First-principles data

S3 Se1 Sn1 V1 (P3m1, #156); r2SCAN+rVV10; net moment: 0.17 μB/atom
rock-salt zirconium carbide (Fm$\bar{3}$m, #225), +2% uniaxial strain along [111]; SG4; volume: 12.8 Å³/atom; vs measured: unstrained ZrC (Fm-3m): volume 12.98 Å³/atom (298 K, diffraction)
Cd1 K1 Na1 Se2 (I$\bar{4}$m2, #119); r2SCAN+D3(BJ); lowest optical phonon at the zone centre (negative if imaginary): 53.82 cm⁻¹; mean electronic relative permittivity: 4.816; long-wavelength refractive index (mean over directions): 2.195
WRu2Ni (P4/mmm), -2% uniaxial strain along [001]; r²SCAN (remark: without LO-TO splitting); top optical phonon: 240 cm-1
Al4 Mo3 Rh1 (Cmmm, #65), on the lattice of Ru3RhAl4; r²SCAN; mean distance to the nearest neighbour: 2.517 Å; mean distance from the Mo site to its 8 nearest neighbours: 2.618 Å
F6 Ni1 W1 (R$\bar{3}$, #148); PBEsol+SOC; largest spin moment on one atom: 1.358 μB; largest orbital moment on one atom, in size: 0.291 μB
Al1 Sn2 Y1 (I4/mmm, #139), on the lattice of MgYSn2; rev-vdW-DF2; density of states within about 0.2 eV of the Fermi level: 0.456 states/eV per atom; mean Fermi velocity: 7.508 10⁵ m/s
ordered Si$_{0.5}$Ge$_{0.5}$O$_{2}$ (Pnc2, #30); rigid-ion Morse (force field); volume: 9.1 Å³/atom